Simulation summary

| compound | symmetry | experiment | functional | remark | mean atomic volume [Å³ per atom] |
|---|---|---|---|---|---|
| MgO | Fm-3m | volume = 9.34 Å³/atom (296 K, diffraction) | PBE+D3 | - | 9 |
| Pb2NbO2(SeO3)2Cl | P21 | volume = 16.40 Å³/atom (293 K, diffraction) | rVV10 | - | 17 |
| ScAu | Pm-3m | volume = 19.14 Å³/atom (diffraction) | vdW-DF2 | - | 21 |
| zincospiroffite (Zn2Te3O8) | - | volume = 14.82 Å³/atom (diffraction) | revPBE | it relaxed far from the starting structure | 18 |